HSE gives monoclinic RbK3U2Te6 (C2/m, No. 12) a computed smallest direct band-gap energy Eg,dir of 1.93 eV.
HSE gives orthorhombic Sr2GaAlTe5 (Cmc2_1, No. 36) a computed smallest direct band-gap energy Eg,dir of 1.33 eV, a computed band gap with SOC of 1.00 eV and a computed minimum direct band gap with spin-orbit coupling of 1.07 eV.
r²SCAN+rVV10 gives tetragonal Fr4HfTe4 (I-42m, No. 121) a computed smallest direct band-gap energy Eg,dir of 2.55 eV, a computed band gap with SOC of 2.33 eV and a computed minimum direct band gap with spin-orbit coupling of 2.33 eV.
HSE gives triclinic C4H3Cl4O4Rb (P-1, No. 2) a computed smallest direct band-gap energy Eg,dir of 5.79 eV and a computed band gap with SOC of 5.71 eV.
HSE predicts that CrBrF6 (P21) has a computed smallest direct band-gap energy Eg,dir of 4.93 eV.
HSE gives monoclinic C7H4F2O2 (P2_1/c, No. 14) a computed smallest direct band-gap energy Eg,dir of 4.31 eV and a computed band gap with SOC of 4.11 eV.
HSE gives rhombohedral GdSiTe3 (R-3, No. 148) a computed smallest direct band-gap energy Eg,dir of 1.56 eV and a computed band gap with SOC of 1.32 eV.
HSE predicts that Ba2Zn2Bi2O (P63/mmc) has a computed smallest direct band-gap energy Eg,dir of 0.36 eV and a computed band gap with SOC of 0.00 eV.
r²SCAN+rVV10 predicts that monoclinic Hg3HfSe2Cl6 (P2_1/c, No. 14) has a computed smallest direct band-gap energy Eg,dir of 3.28 eV and a computed band gap with SOC of 3.22 eV.
HSE predicts that Rb2LiPuBr5 (Cmc21) has a computed smallest direct band-gap energy Eg,dir of 1.12 eV.
HSE gives orthorhombic SrCaBiSbO6 (P222, No. 16) a computed smallest direct band-gap energy Eg,dir of 3.81 eV, a computed band gap with SOC of 2.79 eV and a computed minimum direct band gap with spin-orbit coupling of 3.31 eV.
HSE predicts that Li2MgCdAs2 (P-4m2) has a computed smallest direct band-gap energy Eg,dir of 1.56 eV and a computed band gap with SOC of 1.47 eV.
HSE predicts that triclinic C13H8Br2ClN3O2 (P-1, No. 2) has a computed smallest direct band-gap energy Eg,dir of 2.98 eV and a computed band gap with SOC of 2.92 eV.
HSE predicts that orthorhombic MgZrO3 (Pnma, No. 62) has a computed smallest direct band-gap energy Eg,dir of 5.65 eV and a computed band gap with SOC of 5.65 eV.
HSE predicts that trigonal BaNb2O6 (P-31m, No. 162) has a computed smallest direct band-gap energy Eg,dir of 5.18 eV and a computed band gap with SOC of 4.94 eV. In experiments on BaNb2O6 (C2221), the band gap is 3.77 eV (powder, diffuse reflectance) and the band gap is 3.84 eV (powder, diffuse reflectance).
r²SCAN gives monoclinic NaGeAsO5 (C2/c, No. 15) a computed smallest direct band-gap energy Eg,dir of 2.66 eV.